{"compound": "perovskite KNiF3", "space_group": "Pm-3m", "method": "DFT-PBE", "remark": "doubtful", "volume [A^3/atom]": 13.1}
{"compound": "paraelectric hexagonal YMnO3", "space_group": "P63/mmc", "method": "DFT-PBE", "volume [A^3/atom]": 12.7, "measured": "YMnO3 (P63cm): volume = 12.41 Å³/atom (293 K, diffraction)"}
{"compound": "Ti2VC3", "space_group": "Immm", "system": "-1% isotropic strain within the (100) plane", "method": "PET-OMAD-S (machine-learned potential)", "volume [A^3/atom]": 9.3}
{"compound": "wurtzite InN", "space_group": "P63mc", "system": "-0.8% biaxial strain in the (0001) plane", "method": "PET-OMat-S (machine-learned potential)", "volume [A^3/atom]": 15.9, "measured": "unstrained InN (P63mc): volume = 15.39 Å³/atom (diffraction)"}
{"compound": "Cr2PAs", "space_group": "P-6m2", "method": "PET-OMat-S (machine-learned potential)", "volume [A^3/atom]": 15.0}
{"compound": "InGaCuO4", "space_group": "R3m", "method": "CHGNet 0.3.0 (machine-learned potential)", "volume [A^3/atom]": 12.0}
{"compound": "LaPdRuSn2", "space_group": "I-4m2", "system": "uniaxial strain ∥ [001]: +0.8%", "method": "DFT-PBEsol", "volume [A^3/atom]": 21.9}
{"compound": "HfMoP2", "space_group": "Imm2", "system": "uniaxial strain ∥ [001]: -2.4%", "method": "DFT-PBE", "volume [A^3/atom]": 16.0}